First-principles data

hafnium vanadium sulfide (HfVS<sub>4</sub>), 2D sheet
functional: r²SCAN+rVV10
magnetization M: 0.17 μB/atom

Ag<sub>2</sub>In<sub>2</sub>IClBr<sub>2</sub> [P4mm, no. 99]
functional: DFT-LDA
electron effective mass m*: 0.45 m₀

titanium germanide (TiGe) [R-3m, no. 166], at the lattice parameters of PbGe
functional: DFT-LDA
electronic density of states near the Fermi level (within about 0.2 eV): 1.550 states/eV per atom
average Fermi velocity: 2.355 10⁵ m/s
spin polarization near the Fermi level: 32.64 %
maximum atom-resolved spin moment: 0.571 Bohr magnetons

ordered AlP<sub>0.5</sub>As<sub>0.5</sub> [F-43m, no. 216]
functional: DFT-LDA
harmonic mean of the directional hole effective masses: 0.274 m₀

Hf2Zr2C3N [R-3m], -3.6% biaxial strain in the (0001) plane, other dimensions held
functional: DFT (PBEsol)
electronic density of states near the Fermi level (within about 0.2 eV): 0.166 states/eV per atom
elastic strain energy: 67.46 meV per atom
average in-plane stress (tensile positive): -26.16 GPa

yttrium aluminum germanide (YAl<sub>2</sub>Ge<sub>2</sub>) [P-3m1, no. 164]
functional: DFT (PBEsol)
average volume per atom: 20.3 A^3/atom
measured: volume 20.52 Å³/atom (diffraction)

TiSiC<sub>2</sub> [P6<sub>3</sub>mc, no. 186], (0001) in-plane biaxial strain of -3%
functional: DFT (PBE)
harmonic mean of the directional hole effective masses: 0.338 m₀
elastic strain energy: 24.53 meV per atom
average in-plane stress (tensile positive): -11.49 GPa

ZnTe [P63mc]
functional: RPBE
theoretical minimum direct band gap: 1.482 eV
measured: ZnTe (F-43m): band gap 2.29 eV (298 K)